How well do first-principles methods describe UCoSn (P-62m)?

Debye temperature: calculated: r2SCAN 271 K | experiment: 194 K (Fe2P type)
Lattice constant c: calculated: PBEsol 3.995 Å | experiment: 4.001 Å (Fe2P type, X-ray diffraction)
Band gap: calculated: LDA 0.00 eV; PBEsol 0.00 eV; PBEsol+SOC 0.00 eV; r2SCAN 0.00 eV | experiment: 0 eV (ZrNiAl type, a metal, no gap)
Net moment: calculated: LDA 0.618 μB/atom; PBEsol+SOC 0.542 μB/atom; PBEsol 0.633 μB/atom; r2SCAN 0.713 μB/atom | experiment: 0.4033 μB (saturation moment per atom)
Lattice constant a: calculated: PBEsol 6.929 Å | experiment: 7.145 Å (Fe2P type, X-ray diffraction)